Simulation summary

KBiF4 (#123) | r2SCAN | net magnetization 0.00 μB/atom
Tl2HgSnTe4 (#121) | HSE06 with spin-orbit coupling | bandgap calculated using HSE06 with SOC 0.38 eV | E_inv (HSE06, negative for inverted bands) 1.28 eV | HSE06 topologically non-trivial gap 0.00 eV
PbCl2-type BaBrCl | r²SCAN+rVV10 | ρ 4.54 g/cm^3 | E_hull (compound itself excluded from the hull) -21 meV per atom | cohesive energy 4.50 eV/atom [observed: BaBrCl (Pnma): density = 4.5 g/cm³ (Eu-doped)]
InTeCl (C2/m) | r2SCAN | optical permittivity ε_opt 5.57
Li4P (#166) | r2SCAN | volume 14.0 Å³ per atom
Nb2InC MAX phase | r²SCAN+rVV10 | volume 15.7 Å³ per atom
RhGa3 (#136) | r²SCAN+D4 | formation enthalpy -0.43 eV/atom [observed: formation enthalpy = -179 kJ/mol, or -0.465 eV per atom (by direct synthesis calorimetry)]
Al2Te5 (#12) | HSE06 | calculated Eg 1.35 eV